First-principles data

We ran DFT-r2SCAN on Cs2GeBr2Cl2 in I4/mmm, No. 139 and found that its volume is 37.3 Å³ per atom.
We ran DFT-PBE on Sc3Hf in P6_3/mmc, No. 194 and found that its volume is 23.8 Å³ per atom.
When Mg3WN4 in I-42m is calculated with DFT-r2SCAN, the volume is 12.9 Å³ per atom.
We ran DFT-PBE on Cs2Hg3I8 in Cm, No. 8 and found that its volume is 52.6 Å³ per atom. As measured, it has a volume of 45.23 Å³/atom (294 K, diffraction).